- Ba4TeSe3 [Pm-3m]: GGA-PBE volume per atom 39.0 A^3/atom
- hcp iridium: GGA-PBEsol volume per atom 14.1 A^3/atom; vs experimental value: Ir (Fm-3m): volume = 14.15 Å³/atom (diffraction)
- trigonal CuInO2 (copper indium oxide) [#156]: GGA-PBE volume per atom 14.4 A^3/atom; vs experimental value: CuInO2 (R-3m): volume = 13.60 Å³/atom (diffraction)
- AlInGa2N2As2 [Pmm2], 1 + 1 superlattice: GGA-PBE volume per atom 18.2 A^3/atom
- HfZrC2 [C2/m]: PET-OMAD-S (machine-learned potential) volume per atom 12.5 A^3/atom
- trigonal In2Al2SSe3 [#156]: PET-OMat-S+D3(BJ) (machine-learned potential) volume per atom 25.8 A^3/atom
- WTeO6 [R-3], 1 + 1 superlattice: SevenNet-0 (machine-learned potential) volume per atom 12.8 A^3/atom
- tetragonal InGaPAs [#115], periodic 2/2 multilayer: GFN1-xTB (tight binding) volume per atom 24.5 A^3/atom
- orthorhombic InAlGaN3 [#25], periodic 1/1 multilayer: GGA-PBE volume per atom 12.6 A^3/atom
- tetragonal HfZrGeSiS2 [#115], periodic 2/2 multilayer: GGA-PBEsol volume per atom 16.7 A^3/atom
- Ti2PBr [P-6m2]: PET-OMat-S (machine-learned potential) volume per atom 17.3 A^3/atom
- Cd2ZnHgS2Se2 [R3m], 1 + 1 superlattice: AM05 volume per atom 25.9 A^3/atom
- NbTaSi4 [F222]: PET-OMAD-S (machine-learned potential) volume per atom 14.4 A^3/atom
- trigonal Zr3Nb3Hg2 [#150], periodic 3/3 multilayer: SevenNet-0 (machine-learned potential) volume per atom 20.4 A^3/atom
- HfTiSi2 [Pmc21], 1 + 1 superlattice: CHGNet 0.3.0 (machine-learned potential) volume per atom 16.2 A^3/atom
- monoclinic Zn3Cd3S2Se2Te2 [#6], periodic 1/1 multilayer: Stillinger-Weber (force field) volume per atom 26.0 A^3/atom